Compound; Symmetry; Functional; Average volume per atom [A^3/atom]; experimental value
Au; #225; RPBE; 18.5; volume 16.88 Å³/atom (293 K, diffraction)
Br3CuPRb4; #187; RPBE; 43.2; -